DFT results

formula; symmetry; system; theory; remark; result; experimental value
cesium lithium indium fluoride Cs2LiInF6; P-3m1; strained +2.25% in shear between [11-20] and [0001]; vdW-DF-cx; -; "E(ε) − E(0) 0.146 meV/atom; τ 0.114 GPa"; -
potassium tantalum niobium oxide K2TaNb5O16; P1; -; DFT (PBEsol); doubtful: the cell isn't fully relaxed; me* 1.61 m_e; -
scheelite ScVO4; -; -; r2SCAN+D3(BJ); -; calculated lowest direct band-gap energy E_dir 2.777 eV; ScVO4 (I41/amd): optical gap = 3.49 eV (77 K, lowest band of the luminescence excitation spectrum)
BeCuGe2As4; I-42m; -; PBEsol+D3(BJ); doubtful: it includes the strain energy of another functional's geometry; formation enthalpy 0.02 eV atom⁻¹; -
Cd3HgSSe3; Pm; -; r2SCAN-L; -; formation enthalpy -0.58 eV atom⁻¹; -
ScGaY2N4; Cmmm; -; HLE17; -; me* 0.34 m_e; -
Ta-Pt compound TaPt5; C2/m; under biaxial strain of -1.5% in the (001) plane; HSE06 hybrid DFT; -; calculated bandgap energy 0.00 eV; -
MgCN2; P6_3/mmc; -; DD-r2SCANH; -; calculated lowest direct band-gap energy E_dir 6.967 eV; -
potassium silver zinc sulfide KAgZnS2; P2/c; -; SevenNet-l3i5 (machine-learned potential); -; formation enthalpy -0.74 eV atom⁻¹; -
cadmium mercury zinc sulfide CdHgZn6S8; P3m1; -; Stillinger-Weber (force field); without LO-TO splitting; highest optical phonon frequency at Γ 461 cm-1; -
indium aluminum arsenide In5AlAs6; P3m1; -; r2SCAN meta-GGA; -; "density 5.285 g/cc; ⟨dNN⟩ 2.593 Å; lattice parameter a 4.257 Å; cell parameter along the c axis 21.03 Å; average distance from the As site to the atoms in its nearest-neighbour shell 2.613 Å"; -
InGa3BAs5; R3m; -; optPBE-vdW; -; N(E) within ~0.2 eV of EF 0.031 states/eV per atom; -